GGA-PBE run on TaMoN2 (Pmm2) finished: bulk modulus = 338 GPa
PET-OMAD-S+D3(BJ) (machine-learned potential) run on Li9PN2 (R-3m) finished: bulk modulus = 46 GPa
PET-OMat-S (machine-learned potential) run on In6As4SbP (Cm, No. 8) finished: bulk modulus = 47 GPa
GGA-PBE run on ordered Cd0.375Hg0.125Zn0.5Se (R3m, No. 160) finished: bulk modulus = 49 GPa
PET-OMAD-S (machine-learned potential) run on AuTlGa (Imma, No. 74) finished: bulk modulus = 67 GPa
GGA-PBEsol run on B6AsN5 (P31m, No. 157) finished: bulk modulus = 305 GPa
PET-MAD-S 1.6 (machine-learned potential) run on PbHg2Zn3Se6 (Cm, No. 8) finished: bulk modulus = 30 GPa
SevenNet-0+D3(BJ) (machine-learned potential) run on ScGa2AlO6 (R3, No. 146) finished: bulk modulus = 202 GPa
PET-OMat-S (machine-learned potential) run on TiNiCuZn (P4mm, No. 99) finished: bulk modulus = 126 GPa
PET-OMAD-S (machine-learned potential) run on ordered Sr0.25Ca0.75Pb3 (Im-3m, No. 229) finished: bulk modulus = 39 GPa
PET-OMAD-S+D3(BJ) (machine-learned potential) run on Mg4CdS5 (I-4m2) finished: bulk modulus = 60 GPa
GFN1-xTB (tight binding) run on diamond cubic Sn finished: bulk modulus = 59 GPa [lab value: bulk modulus 43 GPa (diamond cubic (alpha))]
SevenNet-0 (machine-learned potential) run on Co4HfZrSi4 (Cmmm) finished: bulk modulus = 174 GPa
GGA-PBEsol run on ordered Mg0.5Zn0.5O (P-4m2, No. 115) finished: bulk modulus = 133 GPa
GGA-PBEsol run on zinc-blende CdTe (F-43m) finished: bulk modulus = 41 GPa [lab value: bulk modulus 42.4 GPa (cubic, 298 K)]
PET-OMAD-S (machine-learned potential) run on Y2HfB6 (R-3m, No. 166) finished: bulk modulus = 180 GPa
PET-MAD-S 1.6 (machine-learned potential) run on In4Se3S (P21) (remark: doubtful: it relaxed to a cell whose proportions differ from the given one's by over 8%) finished: bulk modulus = 30 GPa
PET-OMat-S (machine-learned potential) run on ordered Ta0.75Nb0.25W (Pmmm, No. 47) finished: bulk modulus = 231 GPa
MACE-MPA-0 (machine-learned potential) run on Ag6AlIn5O12 (P-31m) finished: bulk modulus = 108 GPa
SevenNet-0 (machine-learned potential) run on ilmenite-type CaSnO3 finished: bulk modulus = 121 GPa [lab value: CaSnO3 (Pnma): bulk modulus 162.6 GPa (single crystal, single-crystal X-ray diffraction under pressure)]
GFN1-xTB (tight binding) run on Sn3SiGe8 (P31m, No. 157) finished: bulk modulus = 66 GPa
GGA-PBE run on cubic SrSnO3 (Pm-3m) finished: bulk modulus = 143 GPa
SevenNet-0 (machine-learned potential) run on Fe3PtPd4Ni4 (Pm, No. 6) finished: bulk modulus = 150 GPa
PET-OMat-S (machine-learned potential) run on TiTaC (P3m1, No. 156) (remark: doubtful: the cell is unstable against strain in DFT) finished: bulk modulus = 182 GPa
GGA-PBE run on CoAgAl4 (R-3m) finished: bulk modulus = 94 GPa
GGA-PBEsol run on ordered Sn0.25Si0.75 (Fmm2, No. 42) finished: bulk modulus = 65 GPa
GGA-PBEsol run on ordered AlSb0.25As0.75 (P-43m, No. 215) finished: bulk modulus = 67 GPa
PET-OMat-S (machine-learned potential) run on ZrMoN2 (P-6m2, No. 187) finished: bulk modulus = 276 GPa
PET-OMAD-S+D3(BJ) (machine-learned potential) run on ordered Bi2Sb2Te1.5Se1.5 (Cm, No. 8) finished: bulk modulus = 50 GPa
PET-OMat-S (machine-learned potential) run on GaAl5PAs5 (Pm, No. 6) finished: bulk modulus = 68 GPa
PET-OMAD-S (machine-learned potential) run on Al2NP (P3m1, No. 156) finished: bulk modulus = 111 GPa
PET-OMat-S (machine-learned potential) run on CdZrNi2In (Cmmm) finished: bulk modulus = 104 GPa